Simulation summary

The (110) surface of Ge2Sb2Te5 [P-1] (10.1 Å film) was studied in HSE06 (remark: doubtful: the step to a band edge, which was taken from another method's bands, may not hold here), where its theoretical band gap equals 0.47 eV. Measurements on bulk Ge2Sb2Te5 (amorphous) find an optical gap of 0.7 eV (optical absorption).
Within PBE, the (010) face of tantalum pentoxide (Ta<sub>2</sub>O<sub>5</sub>) [#65] (thickness t = 13.0 Å) is found to have a theoretical band gap of 0.88 eV. Experimentally, bulk Ta2O5 (phase not stated) has a band gap of 4.2 eV (300 K).
a (11-20)-oriented WC-type tantalum carbide surface (thickness t = 6.0 Å) was studied in r2SCAN+SOC, where its theoretical band gap equals 0.00 eV.
HfPdAl [#216] was studied in LDA, where its theoretical band gap equals 0.00 eV.
a (010)-oriented PdCuSn<sub>2</sub> surface [#58] (thickness t = 14.1 Å) was studied in PBE, where its theoretical band gap equals 0.00 eV.
A sheet of Sb<sub>2</sub>Cl<sub>3</sub>I<sub>3</sub> [#157] (1 monolayer) was studied in PBE0@PBE, where its theoretical band gap equals 3.84 eV.
a (100)-oriented o-hafnium oxide surface [#29] (thickness t = 5.2 Å) was studied in HSE06@PBE, where its theoretical band gap equals 5.94 eV. As measured, HfO2 (phase not stated) has a band gap of 6.0 eV (gate oxide).
a (110)-oriented NaAgCl<sub>2</sub> surface [#123] (thickness t = 11.0 Å) was studied in r²SCAN, where its theoretical band gap equals 2.04 eV.
The (001) surface of CuAuSn [I4/mmm] (6.5 Å film) was studied in PBEsol, where its theoretical band gap equals 0.00 eV.
Rb8SeS3 [Pm-3m] was studied in HSE06@PBE, where its theoretical band gap equals 2.78 eV.
A sheet of antimony trisulfide (Sb<sub>2</sub>S<sub>3</sub>) [#166] (1 monolayer) was studied in PBE+D3(BJ), where its theoretical band gap equals 0.75 eV. When bulk Sb2S3 (Pnma) is measured, the band gap is 1.68 eV.
Within HSE06@PBE, a (10-10)-oriented Cd<sub>3</sub>Se<sub>2</sub>Te surface [#186] (thickness t = 3.8 Å) is found to have a theoretical band gap of 2.23 eV.
Within PBE, a (100)-oriented eta2-AlCu surface (thickness t = 4.0 Å) is found to have a theoretical band gap of 0.00 eV. Measurements on bulk AlCu (C2/m) find a band gap of 0 eV (metallic, no gap).
a (11-20)-oriented TaSi<sub>3</sub>C<sub>2</sub>Ge<sub>2</sub> surface [#156] (thickness t = 8.4 Å) was studied in r²SCAN, where its theoretical band gap equals 0.00 eV.
Within PBE, In<sub>3</sub>Ga<sub>2</sub>P<sub>3</sub>As<sub>2</sub> [#8] is found to have a theoretical band gap of 0.00 eV.
A sheet of bulk Janus 3R-MoSSe (1 monolayer) was studied in HSE06, where its theoretical band gap equals 2.05 eV. Experiment gives MoSSe (P3m1) a band gap of 1.96 eV (film, 1 layer, 13 K, scanning tunnelling spectroscopy).
Within PBEsol, a (11-20)-oriented GaAlN<sub>2</sub> surface [#156] (thickness t = 4.7 Å) is found to have a theoretical band gap of 1.62 eV.
The (010) face of diaspore (HAlO<sub>2</sub>) (thickness t = 5.7 Å) was studied in PBE0@PBE, where its theoretical band gap equals 6.95 eV.
A (110) film of SrAg<sub>2</sub> (around 8 angstroms thick, outermost silver swapped out for zinc) was studied in PBE, where its theoretical band gap equals 0.00 eV.
HfWO<sub>5</sub> [#26] was studied in HSE06@PBE, where its theoretical band gap equals 2.64 eV.
Within PBE+D3, a sheet of CuSnO2 [P4mm] (1 layer) is found to have a theoretical band gap of 0.00 eV.
Within LDA, the (100) face of titanium monosilicide (TiSi) [#65] (thickness t = 10.8 Å) is found to have a theoretical band gap of 0.00 eV. When bulk TiSi (Pnma) is measured, the band gap is 0 eV (metallic, no gap).
Within r²SCAN, a (100) film of TiGa3 (about 8 Å thick, with Ge for the outermost Ga) is found to have a theoretical band gap of 0.00 eV.
Within r2SCAN+D3(BJ), a (11-20)-oriented InAlPAs surface [#156] (thickness t = 8.2 Å) is found to have a theoretical band gap of 1.98 eV.